Simulation summary

[r2SCANh] cubic NaBeP in No. 198: volume = 17.3 Å³/atom
[r2SCAN+U] tetragonal RbFeF3 in No. 123: volume = 14.6 Å³/atom
[r2SCAN+rVV10] orthorhombic CuSi2O5 in No. 44: volume = 14.1 Å³/atom
[r2SCAN+rVV10] orthorhombic Sr2CoO3Cl in No. 59: volume = 15.3 Å³/atom; vs observed: Sr2CoO3Cl (P4/nmm): volume = 15.22 Å³/atom (diffraction)
[r2SCAN+rVV10] hexagonal HgNiO2 in No. 194: volume = 12.5 Å³/atom
[r²SCAN] rhombohedral ZnCoSe2 in No. 160: volume = 22.0 Å³/atom
[HSE06] CsNa9Lu10O20 in I-4: volume = 13.4 Å³/atom
[r2SCAN+D4] orthorhombic Bi2O2S in No. 38: volume = 19.0 Å³/atom